formula	space group	system	lab value	method	remark	result
argutite (germanium(IV) oxide)	-	-	volume 9.22 Å³/atom (diffraction)	PET-MAD-S 1.6 (machine-learned potential)	-	atomic volume 9.3 Å³/atom
hexagonal HfMoN2	P-6m2, no. 187	at a pressure of 3 GPa	-	MACE-MPA-0 (machine-learned potential)	-	lowest zone-center optical phonon frequency (negative if imaginary) 142.0 cm⁻¹
double perovskite cesium sodium indium chloride	-	-1.6% (001) biaxial strain	unstrained Cs2NaInCl6 (Fm-3m): highest zone-centre phonon 292 cm⁻¹ (powder, Raman spectroscopy)	PBEsol	without LO-TO splitting	highest Γ-point phonon frequency 294 cm⁻¹
monoclinic GeSi3	C2, no. 5	-1.5% (001) biaxial strain	-	GFN1-xTB (tight binding)	-	E_strain 4.335 meV/atom; half-trace of the in-plane stress tensor (compression negative) -1.971 GPa